Calculated properties

GGA-PBEsol predicts that Ag1 Al1 Cu2 [R-3m, #166] (remark: doubtful: it includes the strain energy of another functional's geometry) has a formation energy of -0.09 eV per atom.
GGA-PBE predicts that Br1 Cl2 Cu3 [I4/mmm, #139] has an electron effective mass of 0.24 electron masses.
Experimentally, TiCu (P4/nmm) has a formation enthalpy of -22.2 kJ/mol (powder, calorimetry). r²SCAN gives TiCu [C2/m] (remark: doubtful: it includes the strain energy of another functional's geometry) a formation energy of 0.02 eV per atom.
In the lab, PdBi (P63/mmc) shows a volume of 22.04 Å³/atom (diffraction). vdW-DF-C09 gives PdBi [P63/mmc] a volume of 22.6 Å³ per atom.